crystal; symmetry; system; functional; remark; result; experiment
orthorhombic CoV15; Cmmm, #65; neutral vacant vanadium site (site 4 of 7), 32-atom cell; LDA; -; density of states within about 0.4 eV of the Fermi energy 1.443 states/eV per atom; -
Cs2AgCl7; I4/mmm; (010) surface, 11.3 Å film; HSE06; -; VBM depth below vacuum 7.56 eV; -
Nb3SiN; Cmcm; (110) surface, 9.4 Å film; PBEsol; -; density of states within about 0.2 eV of the Fermi energy 0.624 states/eV per atom; -
NbNi14Zn; P4/mmm; Ru substituting for Ni (site 4 of 5), 1 in 28; SevenNet-0 (machine-learned potential); -; energy of substitution 0.71 eV; -
rhombohedral Ni5PdPt2; R3m, #160; -; TM; -; "density of states within about 0.4 eV of the Fermi energy 1.200 states/eV per atom; spin polarization around the Fermi energy -62.99 %; highest spin moment of any atom 0.831 μB"; -
tetragonal Ga3In2Sb5; I-4m2, #119; (100) facet, 8.9 Å film; PBEsol; -; VBM depth below vacuum 4.49 eV; -
rhombohedral LiK5Sb2; R-3m, #166; (10-10) facet, 8.6 Å film; HSE06; -; E_vac − EF 2.51 eV; -
Nb2Ti3C5; R-3m; neutral N interstitial, 40-atom cell; r²SCAN; -; maximum host-atom displacement 0.166 angstrom; -
α-cristobalite GeO2; P41212, #92; -; HSE06; -; "calculated maximum bandgap in the neighbourhood of the Fermi energy 5.466 eV; calculated HOMO-LUMO gap 5.466 eV"; GeO2 (rutile, P42/mnm): band gap 4.68 eV (10 K, optical absorption)
ZnPt2SrGe; -; slab model of the (100) surface, about 9 Å thick (on the ordered crystal's own axes), with Ir for the outermost Pt; WC; doubtful; density of states within about 0.2 eV of the Fermi energy 0.410 states/eV per atom; -
tetragonal In5N2P2Sb; I-4m2, #119; neutral vacant N site, 30-atom cell, from the pure elements; r²SCAN; -; E_f 0.05 eV; -
Mg6FePd5In2; C2/m; far pair; SOGGA; doubtful: it includes the strain energy of another functional's geometry; pair association energy (negative favors association) 0.066 eV; -
tetragonal Ga2Zn6Y; P4/mmm, #123; -; HSE03; -; density of states within about 0.4 eV of the Fermi energy 0.227 states/eV per atom; -
MgHg2STeSe; P1; -; PET-OMat-S+D3(BJ) (machine-learned potential); -; K0 46 GPa; -
PtVSe4; -; P incorporated on the Se sublattice (site 3 of 4) in a sheet, 3.12% P; r²SCAN; -; "cell spin magnetic moment 7 μB; highest spin moment of any atom 1.292 μB"; -
tetragonal Ta2Si; I4/mcm, #140; Pt incorporated on the Si sublattice, 1 in 8; WC; doubtful: it includes the strain energy of another functional's geometry; energy of substitution 0.49 eV; -
hexagonal Al3FeZr3Si2; P-62m, #189; Hf incorporated on the Zr sublattice, 16.7% Hf; r2SCAN+rVV10+SOC; -; density of states within about 0.4 eV of the Fermi energy 0.567 states/eV per atom; -
trigonal NiPtCo2Fe2; P-3m1, #164; (10-10) facet, 3.5 Å film; BEEF-vdW; -; net magnetic moment μ 1.75 μB/atom; -
monoclinic IrScO4; P21/c, #14; (001) facet, 10.5 Å film; WC; doubtful: it includes the strain energy of another functional's geometry; surface energy 1.41 J m-2; -
monoclinic Zn6AuPt2; C2/m, #12; (010) facet, 7.6 Å film; HSE06; -; density of states within about 0.2 eV of the Fermi energy 0.241 states/eV per atom; -
rhombohedral FeThH6; R-3m, #166; Y incorporated on the Th sublattice, 1 in 4; r²SCAN; -; "cell spin magnetic moment 1 μB; highest spin moment of any atom 0.435 μB"; -
rhombohedral BiSrO3; R-3, #148; (11-20) facet, 12.2 Å film; PBEsol; -; conduction band minimum below the vacuum level 4.13 eV; -
tetragonal Zn3Ag4; I4/mmm, #139; neutral vacant Ag site (site 1 of 2), 35-atom cell; vdW-DF2; doubtful; density of states within about 0.4 eV of the Fermi energy 0.296 states/eV per atom; -
rhombohedral AlInAsSb; R3m, #160; neutral vacant In site (next to 1 As and 3 Sb), 32-atom cell; LDA; doubtful; "cell spin magnetic moment 0.209 μB; highest spin moment of any atom 0.053 μB"; -
orthorhombic Ta2YN4; Cmcm, #63; neutral C at an interstitial site, 42-atom cell, from the pure elements; HSE06; doubtful: it includes the strain energy of another functional's geometry; E_f 2.50 eV; -
Cs2RbMg12As9; Cmmm; -; SevenNet-0 (machine-learned potential); -; E_form -0.65 eV/atom; -
tetragonal ZrBaN2; P4/nmm, #129; (100) facet, 4.1 Å film; HLE17; -; VBM depth below vacuum 3.37 eV; -
trigonal PtSn4S8Se2; P3m1, #156; -; PET-MAD-S 1.6+D3(BJ) (machine-learned potential); -; "C44 12.63 GPa; Poisson's ratio (Voigt–Reuss–Hill average) 0.261"; -
tetragonal NiLaGe3; I4mm, #107; Sb incorporated on the Ge sublattice (5-fold site), 1 in 15; TM; doubtful: it includes the strain energy of another functional's geometry; energy of substitution 0.68 eV; -
tetragonal Au2RhSc; I-4m2, #119; Pd incorporated on the Au sublattice (site 2 of 2), 1 in 16; r²SCAN; -; "unit-cell parameter a 4.083 angstrom; c 8.001 angstrom; average bond length at the dopant site (12 nearest neighbors) 2.845 angstrom; per-atom volume change ΔV/V0 -0.378 %"; -
tetragonal Ru3NbSi2; P4/mmm, #123; W incorporated on the Nb sublattice, 1 in 4; SOGGA; -; density of states within about 0.4 eV of the Fermi energy 0.549 states/eV per atom; -
hexagonal AlTiLa3S7; P63, #173; Br incorporated on the S sublattice (site 3 of 3), 1 in 14; PBEsol; doubtful; spin polarization around the Fermi energy 33.14 %; -